First-principles data

At the SG4 level, SrZrF6 (Fm-3m) (remark: without LO-TO splitting) shows a top optical phonon of 609 cm⁻¹.

According to DFT-r2SCAN, CaCuN (P4_2/mmc) (remark: without LO-TO splitting) has a top optical phonon of 736 cm⁻¹.

According to PET-OMat-S (machine-learned potential), K3NbSe4 (I-43m) (remark: without LO-TO splitting) has a top optical phonon of 296 cm⁻¹.

At the MACE-MPA-0+D3(BJ) (machine-learned potential) level, Al2Se2S (Cm) (remark: without LO-TO splitting) shows a top optical phonon of 441 cm⁻¹.

According to HSE06+D3(BJ), zirconium trisulfide (P2_1/m) (remark: without LO-TO splitting) has a top optical phonon of 555 cm⁻¹. Measurements on it find a highest zone-centre phonon of 530 cm⁻¹ (Raman).

According to MACE-MPA-0 (machine-learned potential), strontium carbonate (R3m) (+1% uniaxial strain along [1-100]) (remark: without LO-TO splitting) has a top optical phonon of 1389 cm⁻¹. Measurements on unstrained SrCO3 (Pnma) find a highest zone-centre phonon of 1546 cm⁻¹ (298 K, Raman spectroscopy).

At the rev-vdW-DF2 level, boron nitride (P-6m2) (at 1.5 GPa) (remark: without LO-TO splitting) shows a top optical phonon of 1359 cm⁻¹. In experiments on BN (hexagonal, P63/mmc) at ambient pressure, the highest zone-centre phonon is 1370 cm⁻¹ (Lorentz oscillator parameters from literature infrared data).

According to DFT-PBEsol, GaScO3 (R3c) (remark: without LO-TO splitting) has a top optical phonon of 644 cm⁻¹.

According to rVV10, TaF4 (I4/mmm) (-2% biaxial strain in the (001) plane) (remark: without LO-TO splitting) has a top optical phonon of 587 cm⁻¹.

At the SevenNet-0 (machine-learned potential) level, W2NbB2 (P4/mbm) (remark: without LO-TO splitting) shows a top optical phonon of 578 cm⁻¹.

At the DFT (LDA) level, NaLiH4O2BrI (Pm) (at 4 GPa) (remark: without LO-TO splitting) shows a top optical phonon of 3301 cm⁻¹.

According to DFT-PBEsol, LaGeN2F (Cmcm) (remark: without LO-TO splitting) has a top optical phonon of 955 cm⁻¹.

At the DFT-r2SCAN level, IrAgCu2 (P4/mmm) (at 5 GPa) (remark: without LO-TO splitting) shows a top optical phonon of 238 cm⁻¹.

According to PET-OMAD-S (machine-learned potential), BaMgAsBr (P4/nmm) (-1% biaxial strain in the (110) plane) (remark: without LO-TO splitting) has a top optical phonon of 270 cm⁻¹.

According to DFT-r2SCAN, hafnium silicate (I-4m2) (remark: without LO-TO splitting) has a top optical phonon of 811 cm⁻¹. In the lab, HfSiO4 (I41/amd) shows a highest zone-centre phonon of 1018 cm⁻¹ (Raman spectroscopy).

According to DFT-r2SCAN, CsRb2KF4 (Imm2) (on the lattice of CsRb2AgF4) (remark: without LO-TO splitting) has a top optical phonon of 338 cm⁻¹.